Within GW (G₀W₀@PBE), BaPbSn₂S₄ (space group C2/m) (ε_biax = +1.5% in the (010) plane) is found to have a calculated bandgap energy of 1.34 eV.

ordered Hf₀.₅Zr₀.₅O₂ (space group P2₁/m) was studied in vdW-DF-cx, where its calculated bandgap energy equals 4.12 eV.

Within HSE06@PBE, zinc-blende SiC ([001]–[110] shear strain: +1.5%) is found to have a calculated bandgap energy of 2.21 eV. In the lab, unstrained SiC (β (cubic, diamond-type), F-43m) shows a band gap of 2.2 eV.

In₂AlGaO₆ (space group R3) (ε_biax = +2.4% in the (0001) plane) was studied in GLLB-SC, where its calculated bandgap energy equals 3.48 eV.

Al₄P₂AsSb (space group Cm) was studied in LDA, where its calculated bandgap energy equals 0.74 eV.

Cd₂ZnSeTe₂ (space group P3m1) was studied in GW (G₀W₀@PBE), where its calculated bandgap energy equals 1.02 eV.

Within PBE0@PBE, SnSi₂O₆ (space group C222) (pressurized to 7.5 GPa) is found to have a calculated bandgap energy of 5.87 eV.

YTe (space group P6̄m2) was studied in LDA, where its calculated bandgap energy equals 0.00 eV. Experiment gives YTe (Fm-3m) a band gap of 0 eV (a metal, no gap).

BaZrS₃ (space group P6₃/mmc) was studied in HSEsol, where its calculated bandgap energy equals 0.63 eV. In the lab, BaZrS3 (Pnma) shows a band gap of 1.94 eV (powder).

Within revTPSS, ZrMo₃Fe₃Ge₆ (space group Cmm2) ([010]–[100] shear strain: +3.6%) (remark: not the ground state) is found to have a calculated bandgap energy of 0.00 eV.

Zr2GeSiO8 (space group I-4) (+0.8% uniaxial strain along [100]) was studied in HSE06@PBE, where its calculated bandgap energy equals 5.97 eV.

Within HSE06@PBE, ordered Sn₀.₁₂₅Si₀.₈₇₅ (space group Cm) (remark: doubtful: the step to a band edge, which was taken from another method's bands, may not hold here) is found to have a calculated bandgap energy of 0.66 eV.

Within LDA, ordered Zr₀.₅Ti₀.₅Se₂ (space group P2/m) is found to have a calculated bandgap energy of 0.00 eV.

A sheet of PbCl2 (+3% biaxial strain in its plane) was studied in GGA-PBEsol, where its calculated bandgap energy equals 2.87 eV.

SbBN2 (space group Pmmn) (at 1.5 GPa) was studied in GGA-PBEsol, where its calculated bandgap energy equals 0.00 eV.

BC₂N (space group Pmm2) (+3% uniaxial deformation along [010]) was studied in r²SCAN, where its calculated bandgap energy equals 1.70 eV. Measurements on unstrained BC2N (phase not stated) find a band gap of 2.0 eV.